Calculated properties

Calculations on ordered In0.75Ga0.125Al0.125N (Pm, monoclinic) (under 12 GPa pressure) with HSE06@PBE yield a calculated Eg (direct) of 1.200 eV. Calculations on InAlGa2N3P (Pm, monoclinic) (-3% biaxial strain parallel to (001), zero out-of-plane strain) with HSEsol yield a calculated Eg (direct) of 0.610 eV. Calculations on ordered PbZr0.5Ti0.5O3 (P4mm, tetragonal) ((001)-plane biaxial strain: +0.8%) with PBE yield a calculated Eg (direct) of 1.892 eV. With PBEsol, we obtain for MgO (Fm-3m) a calculated Eg (direct) of 4.613 eV. As measured, it has a band gap of 7.8 eV. With HSE06@PBE, we obtain for Sn2O3 (tin oxide) (P2_1/c, monoclinic) a calculated Eg (direct) of 2.236 eV. Calculations on PbZrO2Br2 (P4mm) with r²SCAN+rVV10 yield a calculated Eg (direct) of 2.531 eV. With GW (G₀W₀@PBE), we obtain for ScGaAlN3 (scandium gallium aluminum nitride) (P3m1, trigonal) a calculated Eg (direct) of 3.250 eV. Calculations on Na2LiS3 (sodium lithium sulfide) (Amm2, orthorhombic) ((001)-plane biaxial strain: +2%) with HSE06 yield a calculated Eg (direct) of 2.739 eV. Calculations on ordered Sn0.5Ge0.25Si0.25O2 (Cmmm, orthorhombic) ([001] axis strained uniaxially by -1.2%) with HSE06@PBE yield a calculated Eg (direct) of 3.358 eV. Calculations on InSc3O6 (indium scandium oxide) (Cm, monoclinic) ((010)-plane biaxial strain: +2.4%) with PW91 yield a calculated Eg (direct) of 3.370 eV. Calculations on NbPO5 (Cc, monoclinic) with PBE (remark: doubtful: the cell's symmetry or starting geometry may have kept it from a lower structure) yield a calculated Eg (direct) of 2.751 eV. Calculations on a 2D slab of Bi3AsSe6 (uniaxial strain of +2.4% parallel to the shortest primitive vector) with PBE0@PBE yield a calculated Eg (direct) of 2.174 eV. With r2SCAN, we obtain for KY2CuS4 (potassium yttrium copper sulfide) (Cmcm, orthorhombic) ((001)-plane biaxial strain: +1%) a calculated Eg (direct) of 1.315 eV. With HSE06@PBE, we obtain for Hf2ZrSiO8 (Cm, monoclinic) a calculated Eg (direct) of 5.619 eV. Calculations on CsYHf2O6 (P4/mmm) with r2SCAN yield a calculated Eg (direct) of 3.781 eV. Calculations on GaInO3 (gallium indium oxide) (C2/m, monoclinic) (under 8 GPa pressure) with r²SCAN+D3(BJ) yield a calculated Eg (direct) of 2.325 eV. In experiments on GaInO3 (β-Ga2O3 type, C2/m) at ambient pressure, the band gap is 3.3 eV (approximate). With HSE06, we obtain for ordered GaP0.5As0.5 (P3m1, trigonal) a calculated Eg (direct) of 1.605 eV. In experiments on GaP0.5As0.5 (alloy, F-43m), the smallest direct gap is 2.04 eV (polycrystal, 1e+17 carriers per cm³, 300 K, electroreflectance). Calculations on AlB5N6 (R32, rhombohedral) ((0001)-plane biaxial strain: +1%) with GFN1-xTB (tight binding) yield a calculated Eg (direct) of 2.191 eV. Calculations on zinc-blende AlP (F-43m, cubic) ((111)-plane biaxial strain: +3%) with GW (G₀W₀@PBE) yield a calculated Eg (direct) of 3.398 eV. In the lab, unstrained AlP (zincblende, F-43m) shows a smallest direct gap of 3.62 eV (298 K). With HSE06@PBE, we obtain for polar orthorhombic ZrO2 ((001)-plane biaxial strain: -1%) a calculated Eg (direct) of 5.972 eV. As measured, unstrained ZrO2 (monoclinic, P21/c) has a smallest direct gap of 5.3 eV (electron energy loss spectroscopy). With r²SCAN0, we obtain for Sc4Al3N7 (scandium aluminum nitride) (R3m, rhombohedral) a calculated Eg (direct) of 3.538 eV. With RPBE, we obtain for antifluorite Li2Te (Fm-3m, cubic) (under 2 GPa pressure) a calculated Eg (direct) of 3.390 eV. With HSE06@PBE, we obtain for Na3AsS4 (P-42_1c, tetragonal) a calculated Eg (direct) of 2.537 eV. With HSE06@PBE, we obtain for a 2D slab of Pb3GeSe4 a calculated Eg (direct) of 1.474 eV. With HSE06@PBE, we obtain for TlCl (Cmcm) a calculated Eg (direct) of 3.019 eV. Experiment gives TlCl (CsCl structure, Pm-3m) a smallest direct gap of 3.41 eV (4.2 K, X6+ to X6-). With GW (G₀W₀@PBE), we obtain for ordered Sc0.5In0.5N (P3m1, trigonal) a calculated Eg (direct) of 1.978 eV. With HSE06@PBE, we obtain for a 2D slab of ordered W0.5Mo0.5SSe a calculated Eg (direct) of 1.990 eV. With HSE06@PBE, we obtain for GaAlO3 (gallium aluminum oxide) (R3m, rhombohedral) a calculated Eg (direct) of 4.684 eV. When GaAlO3 (alloy, R-3c) is measured, the band gap is 6.45 eV (film, XPS energy-loss onset). With HSE06, we obtain for GeSi3 (R3m) (-3% biaxial strain in the (0001) plane) a calculated Eg (direct) of 2.089 eV. Calculations on MgSnO2 (Pm) (at 2.5 GPa) with PBE+D3(BJ) yield a calculated Eg (direct) of 1.478 eV. Calculations on Na2SnAs2 (sodium tin arsenide) (Ibam, orthorhombic) with HSE06@PBE yield a calculated Eg (direct) of 1.365 eV. Calculations on NaCl-type MgTe (+1.5% biaxial strain parallel to (001), zero out-of-plane strain) with GW (G₀W₀@PBE) yield a calculated Eg (direct) of 2.988 eV. In experiments on unstrained MgTe (F-43m), the band gap is 3.6 eV.